According to DFT (r2SCAN), Ti2CN [C2/m] (-1.5% [100] uniaxial strain) has a volume of 9.7 Å³/atom. According to DFT (LDA), UCo2Ge2 [P4/mmm] has a volume of 14.7 Å³/atom. In the lab, UCo2Ge2 (I4/mmm) shows a volume of 15.81 Å³/atom (diffraction). At the AM05 level, Ca2ZrTaO6 [Fm-3m] shows a volume of 13.2 Å³/atom. According to DFT-PBEsol, TlNbO4 [P2/c] has a volume of 12.8 Å³/atom. At the rVV10 level, MoSe2 (molybdenum diselenide) [C2/m] shows a volume of 21.6 Å³/atom. At the DFT (r2SCAN) level, TaVGe [Imma] (-2.4% [100] uniaxial strain) shows a volume of 14.8 Å³/atom. According to OFR2, Rb2KNb3O9 [P3m1] (at 12 gigapascals) has a volume of 12.3 Å³/atom. At the DFT-PBEsol level, WGeSi2O8 [P3] shows a volume of 18.0 Å³/atom. According to TM, Au3AgSn3 [Cm] (ε_biax = +0.5% in the (100) plane) has a volume of 21.5 Å³/atom. At the HSE06+D3 level, ZnAl2Se4 [R-3m] (+1% biaxial strain in the (0001) plane) shows a volume of 23.9 Å³/atom. Measurements on unstrained ZnAl2Se4 (I-4) find a volume of 23.58 Å³/atom (diffraction). According to MACE-MPA-0 (machine-learned potential), VO2 (vanadium dioxide) [Pbcn] has a volume of 10.3 Å³/atom. Measurements on VO2 (P21/c) find a volume of 9.79 Å³/atom (diffraction). According to DFT (r2SCAN), KAuSe [P4/nmm] has a volume of 25.9 Å³/atom. Experimentally, KAuSe (Cmcm) has a volume of 29.27 Å³/atom (diffraction). According to DFT-PBEsol, Ti5Te4 [I4/m] (ε_biax = +0.8% in the (100) plane) has a volume of 20.8 Å³/atom. When unstrained Ti5Te4 (I4/m) is measured, the volume is 21.65 Å³/atom (diffraction). At the DFT-PBEsol level, HgGeS [Pmn2_1] shows a volume of 23.0 Å³/atom. At the DFT-PBEsol level, inverse Heusler Mn2CoGe (+3.6% [110] uniaxial strain) (remark: doubtful) shows a volume of 11.4 Å³/atom. At the DFT-PBEsol level, V4Co5Sb5 [I-4] (+2% biaxial strain in the (100) plane) shows a volume of 16.8 Å³/atom. According to MACE-MPA-0 (machine-learned potential), Co2Pb5 [R-3m] has a volume of 25.2 Å³/atom. According to PET-OMat-S (machine-learned potential), FePt4Co4 [I4/mmm] has a volume of 13.2 Å³/atom. According to r2SCAN+D4, Al7PAs2Sb4 [R3m] (at 2 gigapascals) has a volume of 25.2 Å³/atom. According to PBEsol0, Rb2PdH6 [Fm-3m] has a volume of 16.7 Å³/atom. At the DFT (r2SCAN) level, Sr6Ca6SnSi5 [P-6] (-1.5% biaxial strain in the (0001) plane) shows a volume of 30.5 Å³/atom. According to DFT (r2SCAN), Pt2NiAl3 [P-4m2] (at 12 gigapascals) has a volume of 15.4 Å³/atom. According to PET-OMAD-S (machine-learned potential), ScRhPtSn [I-4m2] (+1.5% biaxial strain in the (110) plane) has a volume of 16.9 Å³/atom. According to DFT-PBEsol, Fe2CoNi4 [Imm2] has a volume of 10.6 Å³/atom.